First-principles data

With BLYP, we obtain for Ni<sub>2</sub>P in I4/mcm, tetragonal a N(E) within ~0.2 eV of E<sub>F</sub> of 0.597 states/eV per atom.
With PBEsol, we obtain for NbTa2Pt2Al4 in C222 (at 4 GPa) a N(E) within ~0.2 eV of E<sub>F</sub> of 0.828 states/eV per atom.
With rev-vdW-DF2, we obtain for NbIrGa<sub>5</sub> in P4/mmm, tetragonal a N(E) within ~0.2 eV of E<sub>F</sub> of 0.490 states/eV per atom.
With r2SCAN, we obtain for BaSrRhSn in R3m, rhombohedral a N(E) within ~0.2 eV of E<sub>F</sub> of 0.993 states/eV per atom and an average band velocity magnitude at E<sub>F</sub> of 2.980 10⁵ m/s.
Calculations on Ta<sub>3</sub>Ni in Pm-3n, cubic with OFR2 yield a N(E) within ~0.2 eV of E<sub>F</sub> of 0.949 states/eV per atom.
Calculations on ZrSi<sub>4</sub>C<sub>3</sub>Ge<sub>2</sub> in Imm2, orthorhombic with LAK yield a N(E) within ~0.2 eV of E<sub>F</sub> of 0.225 states/eV per atom.
Calculations on W2B in I4/mcm (at 3 GPa) with r2SCAN+SOC yield a N(E) within ~0.2 eV of E<sub>F</sub> of 0.516 states/eV per atom.
Calculations on RaCr<sub>2</sub>Bi<sub>2</sub> in I4/mmm, tetragonal (at 1 GPa) with TM yield a N(E) within ~0.2 eV of E<sub>F</sub> of 0.567 states/eV per atom and a highest spin magnetic moment among all atomic sites of 3.713 Bohr magnetons.
With MS0, we obtain for Ga<sub>2</sub>As<sub>2</sub>Se<sub>3</sub>Te<sub>3</sub> in P2/m, monoclinic (uniaxial strain ε = -0.5% along [010]) a N(E) within ~0.2 eV of E<sub>F</sub> of 0.357 states/eV per atom.
Calculations on Ag<sub>5</sub>Al<sub>4</sub> in P-1, triclinic (uniaxially strained by +1.5% along [001], zero transverse strain) with r2SCAN yield a N(E) within ~0.2 eV of E<sub>F</sub> of 0.208 states/eV per atom, a strain energy of 1.945 meV per atom and a uniaxial stress (tension positive) of 2.608 GPa.
Calculations on ScPd<sub>2</sub>Al<sub>3</sub> in P6/mmm, hexagonal with optB88-vdW+SOC yield a N(E) within ~0.2 eV of E<sub>F</sub> of 0.439 states/eV per atom.
Calculations on LuHfN2 in R-3m (on the lattice of YHfN2) with r2SCAN yield a N(E) within ~0.2 eV of E<sub>F</sub> of 0.218 states/eV per atom and an average band velocity magnitude at E<sub>F</sub> of 8.995 10⁵ m/s.
Calculations on cubic V<sub>3</sub>Si (uniaxial strain ε = +1% along [110]) with PBEsol yield a N(E) within ~0.2 eV of E<sub>F</sub> of 1.502 states/eV per atom, a strain energy of 0.492 meV per atom and a uniaxial stress (tension positive) of 1.771 GPa.
Calculations on ZrNi<sub>4</sub>Sb in F-43m, cubic (+1.2% equibiaxial strain in (001)) with HSE06 yield a N(E) within ~0.2 eV of E<sub>F</sub> of 0.124 states/eV per atom, a spin polarization P close to the Fermi level of -6.70 % and a highest spin magnetic moment among all atomic sites of 0.470 Bohr magnetons.
Calculations on MoRh<sub>3</sub>Al<sub>2</sub> in P4/mmm, tetragonal (uniaxial strain ε = +0.75% along [001]) with HSE06 (remark: doubtful: the average over energy may be far from the value at the Fermi level itself, and can even change the other way) yield a N(E) within ~0.2 eV of E<sub>F</sub> of 0.194 states/eV per atom.
With r2SCAN-L, we obtain for BaPbSnBiO<sub>6</sub> in F-43m, cubic a N(E) within ~0.2 eV of E<sub>F</sub> of 0.117 states/eV per atom.
Calculations on UV2O6 in C2/m with OFR2 (remark: doubtful) yield a N(E) within ~0.2 eV of E<sub>F</sub> of 0.573 states/eV per atom and a spin polarization P close to the Fermi level of 100 %.
Calculations on V4CrIr5 in P4/mmm with optB88-vdW yield a N(E) within ~0.2 eV of E<sub>F</sub> of 1.081 states/eV per atom.
Calculations on SrTlO<sub>3</sub> in Pm-3m, cubic with r2SCAN yield a N(E) within ~0.2 eV of E<sub>F</sub> of 0.209 states/eV per atom, a Voigt–Reuss–Hill shear modulus of 51.45 GPa, an E<sub>Hill</sub> of 134.7 GPa, an elastic constant C<sub>11</sub> of 221.8 GPa, an elastic constant C<sub>12</sub> of 65.24 GPa and an elastic constant C<sub>44</sub> of 38.59 GPa.
Calculations on Pt<sub>7</sub>In<sub>3</sub> in C2/m, monoclinic (uniaxial strain ε = +0.8% along [010]) with r2SCAN yield a N(E) within ~0.2 eV of E<sub>F</sub> of 0.521 states/eV per atom, a strain energy of 0.396 meV per atom and a uniaxial stress (tension positive) of 0.956 GPa.
With vdW-DF3-opt1, we obtain for In<sub>3</sub>BiTe<sub>2</sub> in I4/mmm, tetragonal a N(E) within ~0.2 eV of E<sub>F</sub> of 0.395 states/eV per atom.
Calculations on Sc<sub>4</sub>PdPt<sub>2</sub>Ga in R-3m, rhombohedral (uniaxial strain ε = +1.5% along [0001]) with r2SCAN yield a N(E) within ~0.2 eV of E<sub>F</sub> of 0.518 states/eV per atom, a strain energy of 1.759 meV per atom and a uniaxial stress (tension positive) of 2.103 GPa.
Calculations on ZrCoNiZn in F222, orthorhombic with LDA yield a N(E) within ~0.2 eV of E<sub>F</sub> of 0.686 states/eV per atom and an average band velocity magnitude at E<sub>F</sub> of 3.141 10⁵ m/s.
Calculations on Ba2Au5Sb2As in P-4m2 with LDA (remark: doubtful) yield a N(E) within ~0.2 eV of E<sub>F</sub> of 0.290 states/eV per atom.
Calculations on InCuO in Cmme (at 5 GPa) with r2SCAN yield a N(E) within ~0.2 eV of E<sub>F</sub> of 0.136 states/eV per atom.
With r2SCAN, we obtain for C15 NpOs<sub>2</sub> a N(E) within ~0.2 eV of E<sub>F</sub> of 1.051 states/eV per atom, a Voigt–Reuss–Hill shear modulus of 50.30 GPa, an E<sub>Hill</sub> of 140.3 GPa, a highest spin magnetic moment among all atomic sites of 3.250 Bohr magnetons, a polycrystalline Poisson's ratio ν (Hill average) of 0.395 and a longitudinal acoustic velocity (polycrystalline average) of 3.886 km s⁻¹. When it is measured, the ordered moment is 0.4 μB (polycrystal, for Np, Mössbauer hyperfine field).
Calculations on MgInSnP in P4mm, tetragonal with BLYP yield a N(E) within ~0.2 eV of E<sub>F</sub> of 0.361 states/eV per atom and an average band velocity magnitude at E<sub>F</sub> of 6.033 10⁵ m/s.
Calculations on UCoP<sub>2</sub> in P4/nmm, tetragonal with HSE06 yield a N(E) within ~0.2 eV of E<sub>F</sub> of 0.431 states/eV per atom, a spin polarization P close to the Fermi level of 30.45 % and a highest spin magnetic moment among all atomic sites of 1.576 Bohr magnetons.
Calculations on TiPt5P in P4/mmm with MS2 yield a N(E) within ~0.2 eV of E<sub>F</sub> of 0.567 states/eV per atom.
Calculations on CrS in P63/mmc with PBEsol+SOC (remark: not the ground state) yield a N(E) within ~0.2 eV of E<sub>F</sub> of 0.681 states/eV per atom, a highest spin magnetic moment among all atomic sites of 3.358 Bohr magnetons and a largest orbital moment magnitude on any atom of 0.021 Bohr magnetons. In experiments on CrS (monoclinic, C2/c), the ordered moment is 3.4 μB (for Cr, neutron diffraction).
With PBEsol, we obtain for LiSe₂Sm in R3̄m a N(E) within ~0.2 eV of E<sub>F</sub> of 2.350 states/eV per atom, an average band velocity magnitude at E<sub>F</sub> of 0.551 10⁵ m/s, a spin polarization P close to the Fermi level of 99.29 % and a highest spin magnetic moment among all atomic sites of 5.204 Bohr magnetons.
Calculations on Hf3SSe3Te2 in Cm (+0.8% biaxial strain in the (100) plane) with LDA yield a N(E) within ~0.2 eV of E<sub>F</sub> of 0.079 states/eV per atom.